Simulation summary

ordered Mg0.5Zn0.5Se (P3m1), +2.25% uniaxial deformation along [11-20]
functional: RPBE+D3
reciprocal of the direction-averaged inverse hole effective mass: 0.380 mₑ

PbSi2C2Sn (P3m1)
functional: DFT-PBEsol
enthalpy of formation: 0.5 eV per atom

HfNbSi2 (Pmc21)
functional: DFT-PBE
density: 8.332 g/cm³
average nearest-neighbor distance: 2.544 Å
a: 3.765 Å
unit-cell parameter b: 5.151 Å
c-axis lattice parameter: 6.731 Å
⟨dNN⟩ (Hf site, 7-fold coordination): 2.714 Å

NbWS2Te2 (P3m1), +0.5% uniaxial deformation along [1-100]
functional: DFT (LDA)
average DOS within approximately ±0.2 eV of the Fermi level: 0.647 states/eV per atom

Zr3GeO8 (Pmmm)
functional: LAK
reciprocal of the direction-averaged inverse hole effective mass: 2.203 mₑ

beta-tridymite silicon(IV) oxide, under an applied pressure of 4 GPa
functional: DFT-PBE
volume per atom: 17 A^3/atom
experimental value: SiO2 (P63/mmc) at ambient pressure: volume 15.23 Å³/atom (diffraction)

K3NbO8 (I-42m), at the lattice parameters of Rb3NbO8
functional: DFT (LDA)
electron band mass: 2.17 mₑ

WSnTe4 (P-6m2)
functional: SevenNet-l3i5 (machine-learned potential)
remark: doubtful: it includes the strain energy of another functional's geometry
enthalpy of formation: 0.0 eV per atom

Ti2Ta2Co5Ni (P4mm), +2% uniaxial strain along [001]
functional: PET-OMat-S (machine-learned potential)
volume per atom: 13 A^3/atom

PbZrBr6 (P312)
functional: SevenNet-l3i5+D3(BJ) (machine-learned potential)
VRH shear modulus G: 3.68 GPa
VRH Young's modulus: 9.89 GPa
C11: 18.45 GPa
C12: 10.68 GPa
C13: 4.33 GPa
C33: 19.00 GPa

Sc2Al3In3O12 (R3)
functional: MACE-MPA-0 (machine-learned potential)
volume per atom: 11 A^3/atom

antimony(III) iodide (P6_3)
functional: DFT-PBEsol
a: 7.313 Å
c-axis lattice parameter: 6.829 Å
density: 5.276 g/cm³
average nearest-neighbor distance: 2.912 Å
experimental value: SbI3 (trigonal, R-3): density 4.921 g/cm³